Computed values

Calculations on P2O5 [Fdd2] with HSE06 yield an atomic volume of 13.2 Å^3/atom. In the lab, it shows a volume of 12.45 Å³/atom (diffraction). Calculations on fluorite-type magnesium fluoride with HSE06 yield an atomic volume of 10.0 Å^3/atom. As measured, MgF2 (P42/mnm) has a volume of 10.87 Å³/atom (diffraction). Calculations on Pb3SnSiS7 [P63] with r2SCAN+rVV10 yield an atomic volume of 24.2 Å^3/atom. Calculations on GeSi2O6 [P21/c] with r2SCAN yield an atomic volume of 13.0 Å^3/atom. With rev-vdW-DF2, we obtain for PbIF [P4/nmm] an atomic volume of 26.7 Å^3/atom. In experiments on it, the volume is 26.33 Å³/atom (293 K, diffraction). With r2SCAN+U, we obtain for K2MgZnF6 [Fm-3m] an atomic volume of 12.9 Å^3/atom. With r2SCAN, we obtain for Li4ReRhSi2 [R3m] an atomic volume of 13.3 Å^3/atom. Calculations on Ba3Nb8O21 [P63/mcm] with r2SCAN yield an atomic volume of 13.8 Å^3/atom. Calculations on Sr8Al12O21Te2 [P1] with r2SCAN yield an atomic volume of 18.8 Å^3/atom. With r2SCAN+rVV10, we obtain for cryolite-type Na3ScCl6 an atomic volume of 22.9 Å^3/atom. With r2SCAN, we obtain for Na8Ga26N25 [P3m1] an atomic volume of 13.8 Å^3/atom. With r2SCAN, we obtain for potassium iodate (KIO3) [P21/m] an atomic volume of 19.4 Å^3/atom. Experimentally, KIO3 (P1) has a volume of 17.76 Å³/atom (diffraction).